At the PBE0@PBE level, defect chalcopyrite Al2CdTe4 in I-4, No. 82 shows a calculated minimum vertical band gap of 2.977 eV. At the PBEsol level, GaAlCu2O4 in Imm2, No. 44 shows a calculated minimum vertical band gap of 1.504 eV. According to PBE, BAs in F-43m, No. 216 (constrained to the BP lattice) has a calculated minimum vertical band gap of 3.511 eV. Experimentally, unstrained BAs (zinc blende, F-43m) has a smallest direct gap of 4.12 eV (300 K, spectroscopic ellipsometry). At the PBEsol0 level, CuScS2 in P3m1, No. 156 (uniaxially strained by -0.8% along [0001]) shows a calculated minimum vertical band gap of 3.332 eV. Measurements on unstrained CuScS2 (P3m1) find a smallest direct gap of 2.3 eV (optical absorption). At the HSE06@PBE level, Al2GaInN4 in Cm, No. 8 (uniaxially strained by +1.2% along [010]) shows a calculated minimum vertical band gap of 3.113 eV. At the GW (G₀W₀@PBE) level, zinc-blende AlP (+1.2% biaxial strain parallel to (110)) shows a calculated minimum vertical band gap of 3.732 eV. As measured, unstrained AlP (zincblende, F-43m) has a smallest direct gap of 3.62 eV (298 K). According to PBEsol, In3GaN4 in Pm (+2% uniaxial strain along [010]) (remark: doubtful: the gap is so narrow that the bands may be crossed or inverted) has a calculated minimum vertical band gap of 0.069 eV. At the PBE level, TiBaS3 in Amm2, No. 38 (remark: doubtful: the gap is so narrow that the bands may be crossed or inverted) shows a calculated minimum vertical band gap of 0.836 eV. As measured, TiBaS3 (quasi-1D hexagonal, P63cm) has a band gap of 0.35 eV (polarised infrared transmission).